- C₆H₄N₂O in P2₁/c: HSE06+D3 minimum distance from O to its nearest neighbors 1.283 Å, d_max from O to its first coordination shell 1.283 Å
- B20-type MnGe, spins up-up-down-down: GGA-PBEsol calculated electronic band gap 0.00 eV; vs lab value: MnGe (P213): band gap 0 eV (a metal, no gap)